First-principles data

Compound, Space group, Functional, Remark, Result, measured
CdSnP2, P-4m2, SevenNet-l3i5 (machine-learned potential), without LO-TO splitting, highest-frequency Γ mode without LO–TO splitting 291 1/cm, -
SrMgSn₂Se₄, P2/m, r²SCAN, -, lattice parameter a 7.342 Å; b-axis lattice constant 4.229 Å; lattice parameter c 7.363 Å; crystallographic density D_x 5.118 g cm⁻³; ⟨d_NN⟩ 2.936 Å, -
Pt₃In, I4/mmm, HSE12s, -, volume 16.1 Å3/atom, Pt3In (Pm-3m): volume 15.86 Å³/atom (diffraction)
Ca₂NiO₃F, P4/nmm, r²SCAN, -, E_form -2.64 eV/atom, -